Task: estimate the DFT (PBE) result for berlinite AlPO4 (P3121) (biaxial ε∥ = +2%, (0001) plane).
Answer: atomic volume 14.2 A^3/atom
In the lab, unstrained AlPO4 (P3121) shows a volume of 12.86 Å³/atom (diffraction).

Task: estimate the optB88-vdW result for L12 ZrAl3.
Answer: atomic volume 17.7 A^3/atom
As measured, ZrAl3 (I4/mmm) has a volume of 17.34 Å³/atom (diffraction).

Q: What does SevenNet-l3i5 (machine-learned potential) give for cotunnite SrF2?
A: The atomic volume is 15.4 A^3/atom.
Measurements on SrF2 (Fm-3m) find a volume of 16.26 Å³/atom (diffraction).

Task: estimate the MACE-MPA-0 (machine-learned potential) result for orthorhombic ordered Sn0.5Si0.5O2 (Pmmm).
Answer: atomic volume 10.4 A^3/atom

Task: estimate the DFT (PBE) result for cubic ordered Ba0.5Ca0.5Hf0.5Ti0.5O3 (F-43m).
Answer: atomic volume 13.4 A^3/atom

Q: What does DFT (PBE) give for trigonal C5Si7 (P3m1)?
A: The atomic volume is 12.0 A^3/atom.

Task: estimate the SevenNet-0 (machine-learned potential) result for rhombohedral ordered Na0.5Li0.5NbO3 (R3) (-1.5% strain applied along the [0001] axis).
Answer: atomic volume 11.9 A^3/atom

Q: What does PET-OMat-S+D3(BJ) (machine-learned potential) give for YLaCl6 (P-6)?
A: The atomic volume is 24.6 A^3/atom.

Task: estimate the DFT (PBEsol) result for trigonal ordered CdSe0.5Te0.5 (P3m1) (biaxial ε∥ = +3%, (0001) plane).
Answer: atomic volume 31.9 A^3/atom

Q: What does SevenNet-0 (machine-learned potential) give for orthorhombic ordered In0.5Ga0.5Sb0.5As0.5 (I212121)?
A: The atomic volume is 29.8 A^3/atom.

Q: What does DFT (PBEsol) give for rhombohedral BaAg2Ga (R-3m)?
A: The atomic volume is 25.7 A^3/atom.

Task: estimate the GFN1-xTB (tight binding) result for tetragonal ordered Sn0.5Ge0.5 (I-4m2) (at a pressure of 4 GPa).
Answer: atomic volume 19.3 A^3/atom